With PET-OMat-S (machine-learned potential), we obtain for FeCoB2 (Pbcm) (2 + 2 superlattice) (remark: not the ground state) an incompressibility of 270 GPa. Calculations on a sheet of TaS2 (two layers, turned 180°, S over S) with DFT-LDA yield a N(E) within ~0.2 eV of EF of 0.736 states/eV per atom and a bilayer binding energy of 0.123 J/m^2. With HSE06@PBE, we obtain for a 2D sheet of CaCl2 (bilayer, parallel stacking, Cl over Cl) a calculated smallest valence-to-conduction band gap at the same k-point of 7.352 eV. Calculations on tetragonal NbO2F (P4/mmm) with DFT (PBEsol) yield a mean atomic volume of 15.1 Å³/atom. Calculations on Fe2Pt4CuNi (P4/mmm) (1 + 1 superlattice) with MACE-MPA-0 (machine-learned potential) (remark: not the ground state) yield an incompressibility of 215 GPa. Calculations on hexagonal Ti4P2IBr (P-6m2) (2/2 superlattice) with DFT-LDA yield a N(E) within ~0.4 eV of EF of 0.651 states/eV per atom. With optB88-vdW, we obtain for a 2D sheet of MoSTe (double layer, interlayer rotation 180°, S at the Te top site) (remark: doubtful) an electron work function of 3.63 eV. Calculations on tetragonal Pt2NiPdSi2 (P-4m2) (1/1 superlattice) with DFT-LDA yield a mean atomic volume of 14.3 Å³/atom. With HSE06@PBE, we obtain for a 2D sheet of ordered AlTe0.5Se0.5 (double layer, interlayer rotation 180°, Se at the Te top site) (remark: doubtful) an ionization potential of 5.39 eV. Calculations on 3R-WSe2 (R3m) with PET-OMat-S+D3(BJ) (machine-learned potential) yield a mean atomic volume of 20.0 Å³/atom. Measurements on WSe2 (P63/mmc) find a volume of 20.15 Å³/atom (diffraction). Calculations on hexagonal Ni2MnFe (P-6m2) (1/1 superlattice) with MEAM (force field) yield a mean atomic volume of 11.6 Å³/atom. Calculations on orthorhombic La4Sb2F4BrCl (Pmm2) (1/1 superlattice) with DFT (PBE) yield an E_form of -2.64 eV atom⁻¹. With HSE06@PBE, we obtain for a 2D sheet of Bi2S3 an ionization potential of 6.82 eV. With HSE06 hybrid DFT, we obtain for a 2D sheet of Zn2PI (parallel bilayer, I-on-P stacking) a calculated electronic band gap of 1.60 eV. With revTPSS, we obtain for a sheet of ScSbSe2Te (two layers, turned 180°, Te over Se) (remark: doubtful) an ionization potential of 3.98 eV. Calculations on monoclinic ZrWSn2Se4S4 (C2/m) (1/1 superlattice) with MS2 (remark: doubtful: it includes the strain energy of another functional's geometry) yield an E_form of -0.65 eV atom⁻¹.